Calculated properties

Crystal  Space group  observed  Theory  Remark  Result
Bi13O20  R3  -  HSE  -  theoretical direct band gap 2.44 eV
CdO<sub>3</sub>Ra<sub>2</sub>  Cmc2<sub>1</sub>  -  HSE  -  theoretical direct band gap 2.20 eV; bandgap calculated with spin–orbit coupling (SOC) 2.15 eV
Ba<sub>3</sub>Sn<sub>2</sub>Te<sub>6</sub>  R-3c  -  HSE  -  theoretical direct band gap 1.45 eV; bandgap calculated with spin–orbit coupling (SOC) 1.30 eV; density 5.25 g/cm³; ΔE vs. competing phases 28 meV/atom
O<sub>5</sub>RuSr  P-1  -  HSE  -  theoretical direct band gap 2.07 eV
CaAl2As2  P63/mmc  -  HSEsol  -  theoretical direct band gap 1.84 eV; density 3.56 g/cm³; ΔE vs. competing phases 24 meV/atom
BaCl<sub>2</sub>Ga<sub>2</sub>Ge<sub>2</sub>Mg<sub>3</sub>O<sub>10</sub>  P2<sub>1</sub>/m  -  HSE  -  theoretical direct band gap 5.63 eV; density 4.36 g/cm³; ΔE vs. competing phases 32 meV/atom
antipolar orthorhombic O<sub>2</sub>Zr  -  O2Zr (monoclinic, P21/c): smallest direct gap 5.3 eV (electron energy loss spectroscopy)  HSE  -  theoretical direct band gap 5.52 eV
ilmenite-type GeO<sub>3</sub>Zn  -  -  HSE  -  theoretical direct band gap 4.64 eV; bandgap calculated with spin–orbit coupling (SOC) 4.45 eV; density 6.25 g/cm³; ΔE vs. competing phases 37 meV/atom
LiMgCd3InO6  Fdd2  -  HSE  -  theoretical direct band gap 2.29 eV; bandgap calculated with spin–orbit coupling (SOC) 1.82 eV
O<sub>20</sub>Sn<sub>3</sub>Ti<sub>7</sub>  Cmmm  -  HSE  -  theoretical direct band gap 3.35 eV; bandgap calculated with spin–orbit coupling (SOC) 3.36 eV; density 5.18 g/cm³; ΔE vs. competing phases 49 meV/atom
BrI<sub>2</sub>Li<sub>3</sub>  Cmc2<sub>1</sub>  -  HSE  -  theoretical direct band gap 5.45 eV; density 3.25 g/cm³; ΔE vs. competing phases 4 meV/atom
TlPbF3  Pnma  -  HSE  -  theoretical direct band gap 3.87 eV; density 7.36 g/cm³; ΔE vs. competing phases 35 meV/atom
BaCa<sub>2</sub>O<sub>3</sub>  P-3m1  -  HSE  -  theoretical direct band gap 4.07 eV
AsBiSe<sub>3</sub>  P2<sub>1</sub>/c  -  HSE  -  theoretical direct band gap 1.76 eV; bandgap calculated with spin–orbit coupling (SOC) 1.32 eV
α-As<sub>2</sub>Cu<sub>2</sub>O<sub>7</sub>  -  -  r²SCAN+U  -  theoretical direct band gap 2.57 eV; bandgap calculated with spin–orbit coupling (SOC) 2.52 eV
AsCl<sub>6</sub>NaRb<sub>2</sub>  Fm-3m  -  HSE  -  theoretical direct band gap 4.16 eV
Cs3HgInTeS3  P21/c  -  HSE  -  theoretical direct band gap 2.45 eV; bandgap calculated with spin–orbit coupling (SOC) 2.34 eV
O<sub>6</sub>Si<sub>2</sub>Zr  P-31m  -  HSE  -  theoretical direct band gap 5.67 eV; bandgap calculated with spin–orbit coupling (SOC) 5.52 eV
chalcopyrite GaAlAs2  I-42d  -  HSE  -  theoretical direct band gap 2.07 eV; bandgap calculated with spin–orbit coupling (SOC) 1.95 eV
galena (PbS)  -  smallest direct gap 0.41 eV (rocksalt, 300 K)  HSE  -  theoretical direct band gap 0.86 eV
BiAlO4  P2/c  -  r²SCAN  -  theoretical direct band gap 0.82 eV
C<sub>13</sub>Si<sub>11</sub>  P6<sub>3</sub>cm  -  HSE  -  theoretical direct band gap 3.62 eV; density 3.26 g/cm³; ΔE vs. competing phases 127 meV/atom
Er6MgGe2S14  P3  -  HSE  4f levels left out  theoretical direct band gap 3.03 eV; bandgap calculated with spin–orbit coupling (SOC) 3.00 eV
Tm2Ge2O7  P41212  -  HSE  4f levels left out  theoretical direct band gap 5.80 eV
CsScSe2  R-3m  -  HSE  -  theoretical direct band gap 2.93 eV; bandgap calculated with spin–orbit coupling (SOC) 2.01 eV
Ta2Te2O11  Imm2  -  HSE  -  theoretical direct band gap 4.54 eV
tetragonal O<sub>3</sub>SrTi  -  band gap 3.26 eV (perovskite, single crystal, 3 K, optical absorption), band gap 3.25 eV (perovskite, single crystal, 8 K, time-gated photoluminescence)  HSE  -  theoretical direct band gap 3.38 eV; bandgap calculated with spin–orbit coupling (SOC) 3.37 eV
CsLiCa2Re2O10  P21  -  HSE  -  theoretical direct band gap 3.51 eV
α'-Sr2SiO4  Pnma  -  HSE  -  theoretical direct band gap 6.24 eV
Cd<sub>2</sub>F<sub>5</sub>H<sub>4</sub>N  P2<sub>1</sub>/m  -  HSE  -  theoretical direct band gap 5.83 eV; bandgap calculated with spin–orbit coupling (SOC) 5.75 eV
B<sub>3</sub>MgN  Immm  -  HSE  -  theoretical direct band gap 1.33 eV
chalcopyrite BCuSe<sub>2</sub>  I-42d  -  HSE06+D3  -  theoretical direct band gap 2.27 eV; bandgap calculated with spin–orbit coupling (SOC) 2.23 eV; density 5.91 g/cm³; ΔE vs. competing phases -37 meV/atom